DFT results

Calculations on Zn substituting for B in w-boron nitride (substituted fraction x = 1/18) with MACE-MPA-0 (machine-learned potential) yield an energy of substitution of 5.34 eV. Calculations on Al3CoRu2 (Cmmm) with PBEsol (remark: without LO-TO splitting) yield an ω_max(Γ) of 387 cm⁻¹. With RPBE+D3, we obtain for In2SeS (R3m) an electron effective mass of 0.12 m_0. Calculations on the (10-10) surface of HfCr2 (P63/mmc) (4.3 Å film) with r²SCAN yield a N(E) within ~0.2 eV of EF of 1.255 states/eV per atom. As measured, MgO3Zn2 (alloy, P63mc) has a band gap of 3.99 eV (film, optical transmission). Calculations on a (11-20)-oriented surface of MgO3Zn2 (P3m1) (thickness t = 6.5 Å) with PBE yield a calculated smallest direct gap of 1.837 eV. Calculations on a sheet of HfZr2Se6 (R-3) (1 layer) with r2SCAN+D3(BJ) yield a mean nearest-neighbor separation of 2.676 Å, a separation of the outermost nuclei along the surface normal of 3.125 Å and an a-axis lattice constant of 6.552 Å. Calculations on a sheet of Sb2Te3 (R-3m) (3 layers) with PET-OMat-S+D3(BJ) (machine-learned potential) yield a cleavage energy of 0.38 J m⁻². With r2SCAN+rVV10, we obtain for a sheet of ordered MoTe1.5S0.5 (Cm) (1-layer) a cleavage energy of 0.35 J m⁻². Calculations on a (110) film of CdLa (≈11-Å-thick layer) with PBEsol yield a N(E) within ~0.2 eV of EF of 1.140 states/eV per atom. With WC, we obtain for a (111)-oriented surface of cubic BaF2 (thickness t = 10.9 Å) an E_vac − E_VBM of 6.95 eV. With r²SCAN, we obtain for ScNb3Re2 (Imm2) a N(E) within ~0.4 eV of EF of 0.504 states/eV per atom. Calculations on a (11-20)-oriented surface of CoNiSi4 (R-3m) (thickness t = 5.7 Å) with PBEsol yield a N(E) within ~0.2 eV of EF of 0.584 states/eV per atom. Experiment gives AuCu3 (Pm-3m) a formation enthalpy of -29 kJ/mol (320 K). With PBE, we obtain for AuCu3 (P-6m2) an E_form of 0.06 eV/atom. Calculations on Cd2SeTe3Zn2 (Fmm2) with Stillinger-Weber (force field) yield a G_Hill of 23.37 GPa, a Young's modulus (Voigt–Reuss–Hill average) of 61.19 GPa, a maximum phonon frequency at Γ (simulation cell) of 292.7 cm⁻¹, an excess enthalpy over a mechanical mixture of P-4m2 CdZnTe2 and P-4m2 CdZnSe2 of 7.083 meV/atom, an isotropic Poisson ratio (VRH) of 0.309 and a vL (polycrystal) of 3.833 km s⁻¹. Calculations on a (010)-oriented surface of Ca2O4Sn (Pbam) (thickness t = 9.7 Å) with PBEsol yield a mean nearest-neighbor separation of 2.122 Å, a geometric slab thickness excluding atomic radii of 8.418 Å and a minimum interatomic distance of 2.018 Å. Experiment gives Mo (bcc, Im-3m) a mean surface energy of 2.2 J/m². With PBE, we obtain for a (110)-oriented surface of Mo (Im-3m) (thickness t = 20.1 Å) a γ_surf of 2.92 J m⁻². Calculations on the (110) surface of ZnSnSb2 (I-42d) (4.5 Å film) with PBE yield an E_vac − E_VBM of 4.80 eV. With PBEsol, we obtain for CaZn5 (P6/mmm) a cell volume per atom of 16.8 A^3/atom. Calculations on the (10-10) surface of SiC (P63/mmc) (7.5 Å film) with PBE yield a N(E) within ~0.2 eV of EF of 0.428 states/eV per atom. With PW91, we obtain for Cd4ZnS5 (Cm) an E_form of -0.69 eV/atom. With LDA, we obtain for a sheet of InSSbSeTe (remark: doubtful) an E_vac − E_VBM of 5.95 eV. With r²SCAN, we obtain for ordered Mg0.75Zn0.25O (Pm-3m) a Debye temperature from elastic constants of 804.2 K. Calculations on Sb substituting for Nb in NbWSe4 (P-6m2) (1 in 4) with vdW-DF-cx yield a N(E) within ~0.4 eV of EF of 0.288 states/eV per atom. Calculations on Ge2N4Sn (Imma) with PET-OMAD-S (machine-learned potential) yield an E_form of 0.00 eV/atom.